Simulation summary

At the r2SCAN+SOC level, wurtzite CdTe in P63mc shows a volume per atom of 35.3 Å³/atom. When CdTe (F-43m) is measured, the volume is 34.01 Å³/atom (diffraction).
According to GFN1-xTB (tight binding), β-copper(I) tetraiodomercurate(II) in No. 121 (+1.2% biaxial strain in the (100) plane) has a volume per atom of 33.9 Å³/atom. Experimentally, unstrained Cu2HgI4 (I-42m) has a volume of 32.45 Å³/atom (diffraction).
At the MACE-MPA-0 (machine-learned potential) level, rhombohedral Ge<sub>2</sub>ZrSnO<sub>6</sub> in No. 160 (+1% biaxial strain in the (10-10) plane) shows a volume per atom of 14.8 Å³/atom.
At the GFN1-xTB (tight binding) level, monoclinic ordered Ga<sub>0.875</sub>Al<sub>0.125</sub>P<sub>0.375</sub>As<sub>0.625</sub> in No. 8 (+3% uniaxial strain along [001]) shows a volume per atom of 23.4 Å³/atom.
According to DFT (LDA), trigonal SnGe<sub>6</sub>Pb in No. 156 (+0.75% biaxial strain in the (0001) plane) has a volume per atom of 25.8 Å³/atom.
According to DFT-r2SCAN, orthorhombic YSc<sub>5</sub>N<sub>6</sub> in No. 47 (-0.8% biaxial strain in the (001) plane) has a volume per atom of 11.9 Å³/atom.
At the WC level, orthorhombic ordered NiGe<sub>0.5</sub>Si<sub>0.5</sub> in No. 26 (-3% biaxial strain in the (001) plane) shows a volume per atom of 12.3 Å³/atom.
At the DFT-PBEsol level, β-tin nitride shows a volume per atom of 16.6 Å³/atom.
According to rigid-ion Morse (force field), orthorhombic MgSnSiO<sub>5</sub> in No. 38 (+2.4% uniaxial strain along [001]) has a volume per atom of 11.5 Å³/atom.
According to DFT-PBEsol, ZnSnO2 in Imma has a volume per atom of 16.8 Å³/atom.
According to DFT-PBEsol, TiSi5N8 in I-4 has a volume per atom of 10.1 Å³/atom.
According to DFT-PBEsol, orthorhombic Ta<sub>4</sub>W<sub>4</sub>SiCN<sub>4</sub> in No. 21 has a volume per atom of 12.3 Å³/atom.
According to rVV10, trigonal ordered W<sub>0.25</sub>Mo<sub>0.75</sub>Se<sub>0.25</sub>Te<sub>1.75</sub> in No. 156 has a volume per atom of 25.9 Å³/atom.
According to DFT-PBE, cubic Mg<sub>3</sub>As<sub>2</sub> (magnesium arsenide) in No. 224 has a volume per atom of 24.0 Å³/atom. Experiment gives Mg3As2 (Pn-3m) a volume of 22.70 Å³/atom (diffraction).
At the DFT-r2SCAN level, NiAs-type nickel(II) telluride in No. 194 shows a volume per atom of 18.3 Å³/atom. Measurements on it find a volume of 18.45 Å³/atom (diffraction).
At the non-SCC DFTB (tight binding) level, trigonal SiC (silicon carbide) in No. 156 shows a volume per atom of 10.5 Å³/atom. Measurements on SiC (R3m) find a volume of 10.33 Å³/atom (diffraction).
According to DFT (LDA), hexagonal WC (tungsten carbide) in No. 186 has a volume per atom of 11.6 Å³/atom. Measurements on WC (P-6m2) find a volume of 10.32 Å³/atom (diffraction).
At the DFT-PBEsol level, orthorhombic Mg<sub>14</sub>SnSb in No. 38 (+2.4% biaxial strain in the (001) plane) shows a volume per atom of 23.3 Å³/atom.
According to CHGNet 0.3.0 (machine-learned potential), NiAs-type MoN in P63/mmc has a volume per atom of 10.2 Å³/atom. When MoN (P63mc) is measured, the volume is 10.01 Å³/atom (diffraction).
According to DFT-PBE, orthorhombic RhCoCuNi in No. 25 (Pmm2 order with 50% unlike pairs) has a volume per atom of 12.2 Å³/atom.
At the MACE-MPA-0 (machine-learned potential) level, B2 HfRu in Pm-3m (-3% biaxial strain in the (110) plane) shows a volume per atom of 16.5 Å³/atom. Experiment gives unstrained HfRu (Pm-3m) a volume of 16.77 Å³/atom (diffraction).
At the DFT-PBEsol level, HfZrGe2O8 in I-4m2 (-3% biaxial strain in the (001) plane) shows a volume per atom of 11.2 Å³/atom.
According to DFT-PBEsol, Mo<sub>6</sub>PbS<sub>8</sub> Chevrel phase (+3% biaxial strain in the (0001) plane) has a volume per atom of 19.1 Å³/atom. Experiment gives unstrained Mo6PbS8 (R-3) a volume of 18.63 Å³/atom (diffraction).
At the DFT (LDA) level, cubic barium titanate in No. 221 shows a volume per atom of 12.3 Å³/atom. Experiment gives BaTiO3 (Pm-3m) a volume of 12.86 Å³/atom (diffraction).
According to PBE+U, monoclinic VFe<sub>5</sub>O<sub>8</sub> in No. 12 has a volume per atom of 11.5 Å³/atom.
According to rev-vdW-DF2, trigonal TiTaTe<sub>4</sub> in No. 164 has a volume per atom of 26.6 Å³/atom.
According to DFT-PBEsol, tetragonal Ta<sub>3</sub>Ga<sub>2</sub> in No. 127 has a volume per atom of 16.4 Å³/atom.
According to MACE-MPA-0 (machine-learned potential), monoclinic ScInSi<sub>2</sub>O<sub>7</sub> in No. 5 (+2% uniaxial strain along [010]) has a volume per atom of 12.3 Å³/atom.
At the MACE-MPA-0+D3(BJ) (machine-learned potential) level, orthorhombic Si<sub>2</sub>CN<sub>4</sub> in No. 41 shows a volume per atom of 13.4 Å³/atom.
According to DFT-PBEsol, hexagonal AgAlO<sub>2</sub> (silver aluminate) in No. 194 (+1.5% biaxial strain in the (0001) plane) has a volume per atom of 11.2 Å³/atom. Experiment gives unstrained AgAlO2 (P63/mmc) a volume of 11.09 Å³/atom (diffraction).
According to DFT-PBEsol, monoclinic Ti<sub>2</sub>ZrMoC<sub>4</sub> in No. 12 has a volume per atom of 10.6 Å³/atom.
According to GFN1-xTB (tight binding), monoclinic HfGeSi<sub>4</sub>N<sub>8</sub> in No. 6 has a volume per atom of 12.2 Å³/atom.